crystal, space group, system, method, volume [Å³ per atom], observed
P4Si2TeZn3, "C2, No. 5", -, r²SCANh, 20.4, -
Ba3Na2O16P4Zr, "P-3, No. 147", -, DFT (r2SCAN), 15.3, -
GeO2 (germania), "P-3m1, No. 164", -, r²SCAN+U, 11.4, GeO2 (P42/mnm): volume 9.21 Å³/atom (diffraction)
C2F21Hf6N4Rb, "C2/m, No. 12", -, r²SCANh, 15.8, -
GaN (gallium(III) nitride), "I432, No. 211", -, DFT (r2SCAN), 17.3, GaN (P63mc): volume 11.52 Å³/atom (diffraction)
AgO12Pb2V3Zn2, "I41/acd, No. 142", -, r²SCAN+U, 12.9, -
Mo3O3N, P63/m, -, DFT-PBEsol, 11.9, -
Ni11O12, "P-3m1, No. 164", -, DFT (r2SCAN), 9.2, -
BiCs8O12Pb6Tl, "P1, No. 1", -, hybrid DFT (HSE06), 28.0, -
NbTc2W, "Fm-3m, No. 225", -, DFT (r2SCAN), 15.5, -
YI3 (yttrium(III) iodide), "R-3c, No. 167", -, DFT (r2SCAN), 42.3, "YI3 (R-3): volume 42.23 Å³/atom (293 K, diffraction)"
ordered RbTa0.5Nb0.5O3, "I4mm, No. 107", -, DFT (r2SCAN), 13.6, -
Ga3LiP4Sn, "P63mc, No. 186", -, r²SCAN+rVV10, 21.3, -
La6MoO12, "R-3, No. 148", -, hybrid DFT (HSE06), 15.9, -
AgIn3Te5, R3, -, r²SCAN+rVV10, 34.3, -
Ag3Te4V, "P-43m, No. 215", -, r²SCAN+rVV10, 31.5, -
Ge5O12Pb, "P-31m, No. 162", -, DFT (r2SCAN), 9.9, -
MgHfH4, R-3m, -, DFT (r2SCAN), 9.7, -
Ca2O6RhV, "P21/c, No. 14", -, r²SCAN+U, 10.9, -
AlN, F-43m, -, r²SCAN+rVV10, 10.4, AlN (P63mc): volume 10.43 Å³/atom (diffraction)
ScIr3B, P63/mmc, -, DFT (r2SCAN), 14.4, ScIr3B (Pm-3m): volume 12.79 Å³/atom (diffraction)
Ba2P8Y9, "R-3m, No. 166", -, r²SCAN+rVV10, 26.8, -
Al2PdRh, "Fm-3m, No. 225", -, DFT (r2SCAN), 13.7, -
HgIn3C2, Pmma, -, DFT (r2SCAN), 21.7, -
AlCuP4Si2, "I-42m, No. 121", -, HSE06+D3, 17.9, -
NiZn2, "Immm, No. 71", -, DFT (r2SCAN), 12.2, -
CaGa2Te2S2, R-3m, -, HSE06+D3, 26.8, -
MoC6, R-3m, no spin, DFT (r2SCAN), 7.9, -
MgZr3C, Pm-3m, -, DFT (r2SCAN), 19.4, -
Bi2Ca3Te6, "P2/m, No. 10", -, r²SCAN+rVV10, 34.5, -
CuAu-ordered copper aluminium diselenide, "P-4m2, No. 115", -, r²SCAN+rVV10, 21.3, CuAlSe2 (I-42d): volume 21.54 Å³/atom (diffraction)
Sr2ScIn2GaO8, Pmc21, no spin, DFT (r2SCAN), 12.5, -